Calculated properties

Calculations on the (10-10) surface of BaAu5 (P6/mmm) (12.0 Å film) with HISS yield a work function φ of 4.59 eV.
With r2SCAN+SOC, we obtain for Pt8CaSrB2 (P6/mmm) a D(E) averaged from about 0.4 eV below to about 0.4 eV above EF of 0.471 states/eV per atom.
Calculations on RuW3Ta4 (Pmmm) with HSE06 yield a D(E) averaged from about 0.4 eV below to about 0.4 eV above EF of 0.406 states/eV per atom.
Calculations on Rb2K2BeAs2 (R-3m) with PET-OMAD-S (machine-learned potential) (remark: without LO-TO splitting) yield an ω_max(Γ) of 771 cm-1.
As measured, TiZnO3 (R-3) has a band gap of 3.06 eV. Calculations on ilmenite-type TiZnO3 with r2SCAN50 yield a theoretical max. energy gap near EF of 8.588 eV and a theoretical energy separation between the highest filled and lowest empty states of 8.588 eV.
With r2SCAN+D4, we obtain for the (100) surface of Li4CuNBr2 (Immm) (3.6 Å film) an E_vac − E_VBM of 4.59 eV.
With r2SCAN+SOC, we obtain for a (10-10)-oriented IrRu5 surface (P-62m) (film thickness 16.2 Å) a D(E) averaged from about 0.2 eV below to about 0.2 eV above EF of 1.152 states/eV per atom.
With r2SCAN, we obtain for Cu5AgNi2 (Pmm2) a formation energy from the elements of 0.10 eV per atom.
Calculations on a (001) slab of ordered Mg0.2Cd0.8O (slab thickness of about 9 Å) with HSE06 yield a theoretical Eg^dir of 1.931 eV.
Calculations on V_Zn× (8-fold site) in SnGa4Zn3Ca2 (P-4m2) (vs. pure elements, 30 atoms/cell) with PET-OMat-S (machine-learned potential) yield an E_f of 0.49 eV.
With r2SCAN+D3(BJ), we obtain for a 2D form of AgTa2F12 (P-1) (2-layer stack) a work function φ of 8.85 eV.
Calculations on ZnLiIrMg (F222) with PBEsol yield a cell volume per atom of 14.0 A^3/atom.
Calculations on Zn4HgS3Te2 (R3m) with PBEsol+D3(BJ) (remark: without LO-TO splitting) yield an ω_max(Γ) of 348 cm-1.
With r2SCAN, we obtain for Ga_Si in Co3Si (P6_3/mmc) (1-in-6 replacement) (remark: doubtful: the cells may be in different spin or electronic states, so their differences needn't come from the stated change) a substitution energy of -1.05 eV.
With MACE-MPA-0 (machine-learned potential), we obtain for Mg_Zn× in ZnMg2Sb2 (P3m1) (vs. pure elements, 45 atoms/cell) an E_f of -0.56 eV.
With PBEsol, we obtain for Al_Ge in Au3BaGe (C2/m) (1-in-6 replacement) a lattice parameter a of 9.182 Å, a lattice parameter b of 9.114 Å, a c lattice constant of 5.430 Å, an average distance from the impurity site to the 5 nearest atoms of 2.547 Å and a volume change per atom of 0.212 %.
With r2SCAN+rVV10, we obtain for Rh substituting for Ru in Mg2RuH4 (Cmcm) (1 in 8) a substitution energy of 0.49 eV.
With PBEsol, we obtain for Ca3SiN3 (R-3) a stiffness matrix element C33 of 141.8 GPa, a stiffness matrix element C44 of 61.24 GPa, a highest Gamma-point phonon wavenumber of the calculated cell of 718.5 cm-1, a ν_VRH of 0.230, a polycrystalline P-wave velocity of 7.544 km s⁻¹ and a shear sound speed (polycrystalline) of 4.466 km s⁻¹.
Calculations on a neutral C vacancy (site 1 of 6) in Al4HfZr2C6 (R3m) (52-atom cell, from the pure elements) with MACE-MPA-0 (machine-learned potential) yield an E_f of 0.84 eV.
With PBEsol, we obtain for CuPd2Mg6 (P-3m1) a stiffness matrix element C33 of 118.3 GPa, a stiffness matrix element C44 of 13.33 GPa, a ν_VRH of 0.360, a polycrystalline P-wave velocity of 4.569 km s⁻¹, a shear sound speed (polycrystalline) of 2.135 km s⁻¹ and an elastic Debye temperature θD of 277.0 K.
With PBEsol, we obtain for MgCu5 (R32) a formation energy from the elements of -0.01 eV per atom.
Measurements on BiMgBaF (P4/nmm) find a band gap of 0.9 eV (LaOAgS-type (1111) tetragonal, powder, diffuse reflectance). With HSE06, we obtain for BiMgBaF (P4/nmm) a theoretical VBM–CBM gap of 1.50 eV.
Calculations on Zn2Pt4Sc7Zr (Cm) (pair arrangement: intermediate) with HISS (remark: doubtful: it includes the strain energy of another functional's geometry) yield a binding energy Eb of the defect pair (negative for attraction) of -0.230 eV.
With PBEsol, we obtain for a (100)-oriented Al3Ga2As3Sb2 surface (Imm2) (film thickness 8.3 Å) an EA of 4.20 eV.